DFT results

post-perovskite calcium iridate, at a pressure of 4 GPa by PBE -> average volume per atom 11.4 Å^3/atom [experimental value: CaIrO3 (Cmcm) at ambient pressure: volume 11.30 Å³/atom (100 K, diffraction)]
GaSe (gallium monoselenide), two-dimensional crystal by PBEsol (remark: without LO-TO splitting) -> highest phonon wavenumber at q = 0 (without LO–TO splitting) 313 cm⁻¹
InBSb₂ [Pmma] by WC -> density of electronic states g(E) within roughly 0.2 eV on either side of the Fermi level 0.325 states/eV per atom
cubic rubidium hexabromostannate(IV), at a pressure of 4 GPa by PBEsol -> average volume per atom 28.2 Å^3/atom
K₆IrCrF₁₂ [R3̄m] by PBE -> maximum spin magnetic moment on a single atom 2.807 Bohr magnetons
tetragonal rutile tin(IV) oxide, shear strain of +2.4% between the [100] and [001] directions by PET-MAD-S 1.6 (machine-learned potential) -> strain energy 2.120 meV/atom, σ_shear 2.346 GPa
Cd₄SSeTe₂ [P3m1], P3m1-type order, 30% pairs of dissimilar atoms by Stillinger-Weber (force field) -> G_Hill 25.21 GPa, aggregate Young's modulus Y (VRH) 64.40 GPa, stiffness matrix element C11 81.37 GPa, stiffness matrix element C12 31.95 GPa, stiffness matrix element C13 29.32 GPa, stiffness matrix element C33 90.23 GPa
SnC₂O₆ [C2], shear strain of +1.5% between the [001] and [010] directions by PBEsol -> electron band mass 0.66 mₑ
Nb₂CN [Cmmm], shear strain of +0.75% between the [010] and [001] directions by PET-MAD-S 1.6 (machine-learned potential) -> strain energy -0.217 meV/atom, σ_shear 0.027 GPa
Hf₂ZrTiO₈ [P4̄2m], (001) biaxial strain, ε∥ = +1.5%, ε⊥ = 0 by PBEsol -> computed band gap 3.38 eV
V₂Ti₂CN₃ [Pmm2] by PET-MAD-S 1.6 (machine-learned potential) -> lowest Γ-point phonon frequency excluding acoustic modes (imaginary reported as negative) -119.3 cm⁻¹
AgFeCrF6 [P42nm] by PBE+U -> cell parameter a 5.044 Å, c-axis lattice parameter 9.874 Å
Na2Be3S4 [P-6m2] by PBE+D3 (remark: doubtful) -> harmonic average of the effective mass of holes over crystal directions 0.741 mₑ
SnSi2O6 [C2/c], -0.5% biaxial strain in the (100) plane by PBEsol -> average volume per atom 12.2 Å^3/atom
Be₂ZnF₆ [C222], under biaxial strain of +0.8% in the (001) plane by HSE06@PBE -> computed band gap 8.40 eV
CuAlSe₂ (copper aluminum selenide) [Amm2] by rev-vdW-DF2 -> formation energy -0.37 eV/atom